DFT results

PBEsol predicts that RaTiO3 in Pm-3m (remark: without LO-TO splitting) has a highest phonon wavenumber at q = 0 (without LO–TO splitting) of 440 1/cm. PBEsol0 predicts that Mg2Pb3S5 in R-3m, No. 166 (+2% [1-100] uniaxial strain, lateral dimensions fixed) has a calculated smallest direct gap of 1.798 eV, an E_strained − E_unstrained of 2.791 meV/atom and a uniaxial stress (tension positive) of 1.965 GPa. r²SCAN predicts that ordered CsO4I0.5Br0.5 in I-4m2, No. 119 (remark: doubtful) has a reciprocal of the direction-averaged inverse hole effective mass of 5.219 m_0. r²SCAN+D3(BJ) gives ZrSn2S3Se3 in P3m1, No. 156 a softest optical mode frequency at q = 0 (negative if unstable) of 19.63 1/cm. LDA predicts that ordered NiSn1.25Ge0.75 in P-43m, No. 215 (+1.6% axial strain in the [001] direction) (remark: doubtful) has a density of states within about 0.4 eV of the Fermi energy of 0.360 states/eV per atom. WC gives V5Pd in Cmmm, No. 65 (-2.25% [001] uniaxial strain, lateral dimensions fixed) a density of states within about 0.2 eV of the Fermi energy of 0.872 states/eV per atom. PET-OMAD-S (machine-learned potential) gives ordered CdS0.2Se0.8 in R3m, No. 160 a bulk modulus B0 of 53 GPa. PET-OMAD-S (machine-learned potential) gives AuPd2In in P4/mmm (remark: without LO-TO splitting) a highest phonon wavenumber at q = 0 (without LO–TO splitting) of 185 1/cm. r²SCAN+D3(BJ) gives β-V2O5 ((001) in-plane biaxial strain of -2.4%) a mean atomic volume of 11 Å³/atom. When unstrained V2O5 (Pmmn) is measured, the volume is 12.80 Å³/atom (292 K, diffraction). SOGGA11 gives ordered Cd0.75Hg0.25S0.25Te0.75 in P3m1, No. 156 (-1% axial strain in the [11-20] direction) a softest optical mode frequency at q = 0 (negative if unstable) of 22.03 1/cm. PBEsol predicts that CaB2C2 in I4/mcm has a mean atomic volume of 10 Å³/atom. SevenNet-l3i5 (machine-learned potential) predicts that ordered ZrTe0.5Se0.5 in Imma, No. 74 has a mean atomic volume of 26 Å³/atom.